First-principles data

We ran BLYP on Ca2NiSbO6 (Fm-3m) and found that its calculated Eg is 0.00 eV. We ran MACE-MPA-0 (machine-learned potential) on MoRu3RhAl3 (Amm2) and found that its wavenumber of the lowest-lying optical phonon at the Brillouin zone centre (negative if imaginary) is 104.3 cm^-1. When K2ScSbTe3S (Pm) (-1.2% uniaxial strain along [001]) is calculated with HSE06, the calculated direct band gap is 2.015 eV. When La2PtPdP2 (P-6m2) (+1% biaxial strain in the (0001) plane) is calculated with HSE06, the wavenumber of the lowest-lying optical phonon at the Brillouin zone centre (negative if imaginary) is 74.27 cm^-1. We ran r²SCAN on Sr3Hf3Sb2P4 (P-1) (on the lattice of Ba3Hf3Sb2P4) and found that its electronic DOS in a window of about ±0.4 eV centered on the Fermi energy is 0.151 states/eV per atom. When CaAlNbIr2 (I-4m2) is calculated with PBEsol (remark: without LO-TO splitting), the highest-frequency Γ mode without LO–TO splitting is 331 cm^-1. When Ca2AgCd (P4/mmm) is calculated with r²SCAN, the electron-phonon resistivity at 300 K is 12.0 micro-ohm cm. When Cr3VCN (Imm2) is calculated with PBEsol+DMFT, the largest long-lived d-shell local moment in the paramagnetic state is 0.427 μ_B, the max. instantaneous d moment is 2.046 μ_B and the mass enhancement m*/m is 1.429. We ran PBEsol on MoAlB4 (Immm) and found that its formation energy from the elements is -0.25 eV per atom. When BaSbH (R3m) is calculated with r²SCAN-L, the harmonic average of the effective mass of holes over crystal directions is 0.288 mₑ. Experiment gives CoSi (B20 cubic, P213) a highest zone-centre phonon of 423.4 cm⁻¹ (single crystal, 40 K, inelastic neutron scattering). When B2 cobalt monosilicide is calculated with LDA (remark: without LO-TO splitting), the highest-frequency Γ mode without LO–TO splitting is 283 cm^-1. When MgPd3Pt2 (P-3m1) is calculated with PET-OMat-S (machine-learned potential), the wavenumber of the lowest-lying optical phonon at the Brillouin zone centre (negative if imaginary) is 69.39 cm^-1.